FeCo4Ni4 (110) surface in I4/mmm, tetragonal; r2SCAN; work function 4.49 eV
Ti2Ni-type Hf2Rh (210) surface; r2SCAN; surface energy 2.12 J/m²
BaW2O6 in C2/m, monoclinic; HSE06; net magnetic moment 0.00 μB per atom
Ca4ZrN4 in P-1; r2SCAN+rVV10; density 3.37 g/cm³; energy above competing phases 2 meV/atom; cohesive energy 5.15 eV/atom
L11 NiCu in R-3m, rhombohedral; PBEsol; logarithmic mean energy of the phonons that couple 23.7 meV; product of λ and the phonons' mean square energy 69 meV²
Cu2CoO4 in Fd-3m, cubic; HSE06; theoretical band gap 0.97 eV
LiSm2Rh2 in Immm; PBEsol; energy to lift an f electron into the empty bands, in the Hubbard-I limit 5.1 eV
Ba3SiS5 in Pnma, orthorhombic; r2SCAN; shear modulus 23 GPa; Young's modulus 58 GPa
BaFe2O4 in Cmc2_1, orthorhombic; r2SCAN+U; density 4.77 g/cm³; energy above competing phases -24 meV/atom [measured: density 4.806 g/cm³ (orthorhombic, X-ray density, XRD Rietveld refinement)]
LiScSe2 (10-14) surface in R-3m, rhombohedral; r2SCAN+rVV10; surface energy 0.56 J/m²
KBPO4F in Cc, monoclinic; r2SCAN; volume 12.9 Å³ per atom
CaGe4O9 in C2, monoclinic; r2SCAN; density 4.07 g/cm³; energy above competing phases 242 meV/atom; cohesive energy 4.93 eV/atom [measured: CaGe4O9 (hexagonal): density 4.61 g/cm³]
SrInF5 in C2/c; r2SCAN; net magnetic moment 0.00 μB per atom
AgCdAlTe3 in C222_1, orthorhombic; r2SCAN+rVV10; shear modulus 16 GPa; Young's modulus 42 GPa
Ga2Si2O7 in C2/c, monoclinic; G₀W₀@r2SCAN, before the exciton; theoretical band gap by G0W0, before the exciton 7.30 eV
ScFe6Ga6 (011) surface in Immm, orthorhombic; r2SCAN; surface energy 1.90 J/m²
NiGaO3 in P-1, triclinic; r2SCAN+U; shear modulus 97 GPa; Young's modulus 252 GPa
LiC3H2N7·H2O in P-1; r2SCAN+rVV10; volume 9.6 Å³ per atom [measured: volume 9.96 Å³/atom (150 K, diffraction)]
MgMoF6 in R-3; HSE06 fit to orders, Monte Carlo; Curie temperature by the fit to orders in HSE06 1 K
Li2CdGeSe4 in I-4, tetragonal; AFQMC on cohesion (with the RPA's size correction); cohesive energy by AFQMC 3.249 eV per atom; share of the cohesive energy that comes from correlation 39 %
SrCaSn in Pnma, (210) surface; r2SCAN; surface energy 0.72 J/m²
V5Se8 in C2/m; r2SCAN; net magnetic moment 0.69 μB per atom
YSb3Se6 in P2_1/m, monoclinic; r2SCAN+rVV10; bulk modulus 32 GPa
FeO in I4/mmm, tetragonal; UppASD on a fit to orders in HSE06; Néel temperature that the spin dynamics takes 330 K; width of the highest magnons' line at 300 K 4.1 THz